First-principles data

Crystal & Symmetry & Case & Functional & Remark & Result & measured \\
\hline
tetragonal YRe$_2$Ga$_2$C & P4/mmm & on the lattice of YMn2Ga2C & r2SCAN & without LO-TO splitting & top zone-centre optical mode 687 cm⁻¹ & - \\
D022 TaNi$_3$ & I4/mmm & -2.4% biaxial strain in the (001) plane & PBEsol & - & V/N 11.6 Å³/atom & unstrained TaNi3 (I4/mmm): volume = 12.26 Å³/atom (diffraction) \\
Sn3Ge3N8 & R-3m & - & PET-MAD-S 1.6 (machine-learned potential) & without LO-TO splitting & top zone-centre optical mode 828 cm⁻¹ & - \\
tetragonal HgZnTe$_2$ & P-4m2 & +3% biaxial strain in the (001) plane, other dimensions held & r2SCAN & - & average distance from each atom to its closest neighbor 2.764 Å; shortest Hg–X distance (X in the first shell) 2.881 Å; longest Hg–X distance (X = first-shell neighbor) 2.881 Å & - \\